Computed values

[HSE12] CaY2TiO6 (R3, No. 146), keeping the CaIn2TiO6 lattice: calculated electronic band gap = 5.99 eV
[r²SCAN] B2AsP (P3m1, No. 156), superlattice with a 3 + 3 repeat: calculated electronic band gap = 1.15 eV
[HSE] Rb2NaCaF6 (Fm-3m, No. 225), under an applied pressure of 9 GPa (remark: doubtful: a missing or small moment may come from starting with too little spin, or none): calculated electronic band gap = 0.00 eV
[LDA] In2Al3P4Sb (R3m, No. 160), (11-20) plane strained biaxially by -1%: calculated electronic band gap = 0.45 eV
[r²SCAN+D3(BJ)] 2H-SnS2 (P-3m1), +1.5% shear strain between [1-100] and [0001]: calculated electronic band gap = 1.75 eV [experiment: unstrained SnS2 (2H polytype, hexagonal layered, P-3m1): band gap = 2.25 eV (single crystal, 300 K, FTIR optical absorption)]
[r²SCAN] TaHfRu6 (P4/mmm, No. 123): calculated electronic band gap = 0.00 eV
[r²SCAN] Mn5Si (Cmmm, No. 65) (remark: doubtful): calculated electronic band gap = 0.00 eV
[GGA-PBEsol] GaIn3P3Sb (Cm, No. 8): calculated electronic band gap = 0.00 eV
[CAM-B3LYP] CsNaPbF6 (P312, No. 149): calculated electronic band gap = 8.89 eV
[DD-RSH-CAM] GaNbO4 (F-43m): calculated electronic band gap = 9.43 eV
[PBEsol+DMFT] Cd2MnI2Cl4 (C2/m, No. 12): calculated electronic band gap = 3.33 eV
[HSE] Y2HfTiN2O4 (C2): calculated electronic band gap = 3.34 eV
[HSE] TaVMoRh (F-43m): calculated electronic band gap = 0.00 eV
[HSEsol] SrTl2O2 (R-3m): calculated electronic band gap = 2.32 eV
[HSE] SrAl2SiSn (P3m1): calculated electronic band gap = 0.00 eV
[DD-RSH-CAM] CsPS2 (R-3m, No. 166): calculated electronic band gap = 1.07 eV